DFT results

| Compound | Symmetry | Case | Functional | Result | experiment |
|---|---|---|---|---|---|
| tetragonal CdS (cadmium monosulfide) | P4$_{2}$/mnm | -3.6% uniaxial strain along [110] | r²SCAN | calculated smallest valence-to-conduction band gap at the same k-point 1.619 eV | unstrained CdS (P63mc): band gap 2.5 eV |
| tetragonal MgHfN$_{2}$ | I4$_{1}$/amd | +1.2% uniaxial strain along [100] | M11-L | calculated smallest valence-to-conduction band gap at the same k-point 1.295 eV | - |
| Mg3HgS3Te | Pmm2 | - | r²SCAN | calculated smallest valence-to-conduction band gap at the same k-point 1.332 eV | - |
| CdAl4Sb4Se | R3m | - | HSE12+SOC | calculated smallest valence-to-conduction band gap at the same k-point 1.536 eV | - |
| GaBAs2 | R3m | +1% biaxial strain in the (10-10) plane | HSE | calculated smallest valence-to-conduction band gap at the same k-point 1.000 eV | - |
| monoclinic ordered Mg$_{0.75}$Zn$_{0.25}$Se$_{0.25}$Te$_{0.75}$ | Cm | - | DSH | calculated smallest valence-to-conduction band gap at the same k-point 3.111 eV | - |
| monoclinic Sn$_{2}$PbGeSe$_{2}$Te$_{2}$ | Pm | +1.6% biaxial strain in the (001) plane | HSE | calculated smallest valence-to-conduction band gap at the same k-point 0.802 eV | - |
| ScAlN2 | P3m1 | -1.5% uniaxial strain along [11-20] | HSE | calculated smallest valence-to-conduction band gap at the same k-point 4.367 eV | - |
| monoclinic BeZn$_{3}$Se$_{4}$ | Pm | +2.4% biaxial strain in the (010) plane | HSE | calculated smallest valence-to-conduction band gap at the same k-point 2.575 eV | - |
| triclinic Cd$_{6}$S$_{2}$Te$_{3}$Se | P1 | - | r²SCAN | calculated smallest valence-to-conduction band gap at the same k-point 1.036 eV | - |
| Pb2Zn3STe4 | R3m | - | HSE | calculated smallest valence-to-conduction band gap at the same k-point 1.005 eV; direction-averaged hole mass m$_{h}$ (harmonic mean) 0.337 m_0 | - |
| trigonal Al$_{3}$In$_{3}$P$_{4}$As$_{2}$ | P3m1 | - | HSEsol | calculated smallest valence-to-conduction band gap at the same k-point 1.564 eV | - |
| hexagonal CaTe (calcium monotelluride) | P6$_{3}$/mmc | +1.5% uniaxial strain along [1-100] | DD-r2SCANH | calculated smallest valence-to-conduction band gap at the same k-point 3.262 eV | - |
| trigonal ordered In$_{0.5}$Al$_{0.5}$As$_{0.25}$Sb$_{0.75}$ | P3m1 | - | TASK | calculated smallest valence-to-conduction band gap at the same k-point 0.435 eV | - |
| Ta2O5 | Cmmm | at 1.5 GPa | B3PW91 | calculated smallest valence-to-conduction band gap at the same k-point 4.468 eV | Ta2O5 (Amm2) at ambient pressure: band gap 4.0 eV (powder, diffuse reflectance) |
| GaAlAs2 | Pmc21 | - | BLYP | calculated smallest valence-to-conduction band gap at the same k-point 1.038 eV | - |
| trigonal CaInP | P3m1 | - | HSE | calculated smallest valence-to-conduction band gap at the same k-point 1.517 eV | - |
| rhombohedral SbN$_{9}$ | R-3 | at 4 GPa | r2SCAN+rVV10 | calculated smallest valence-to-conduction band gap at the same k-point 2.611 eV | - |
| orthorhombic K$_{2}$AgF$_{3}$ | Immm | - | DFT-LDA | calculated smallest valence-to-conduction band gap at the same k-point 2.004 eV | - |
| ramsdellite-type titanium(IV) oxide | - | at 5 GPa | r²SCAN | calculated smallest valence-to-conduction band gap at the same k-point 3.171 eV | TiO2 (anatase, I41/amd) at ambient pressure: smallest direct gap 3.98 eV (experiment quoted from earlier work) |
| Nb2O2IBr3 | P1 | +2% uniaxial strain along [010] | rVV10 | calculated smallest valence-to-conduction band gap at the same k-point 0.813 eV | - |
| orthorhombic Ag$_{2}$CdHfSe$_{2}$Te$_{2}$ | Fmm2 | - | GGA-PBEsol | calculated smallest valence-to-conduction band gap at the same k-point 0.854 eV | - |
| orthorhombic BAl$_{3}$P$_{2}$As$_{2}$ | Pmm2 | - | RS-DDH | calculated smallest valence-to-conduction band gap at the same k-point 1.480 eV | - |
| CsScS2 | P63/mmc | - | revTPSS | calculated smallest valence-to-conduction band gap at the same k-point 2.664 eV | - |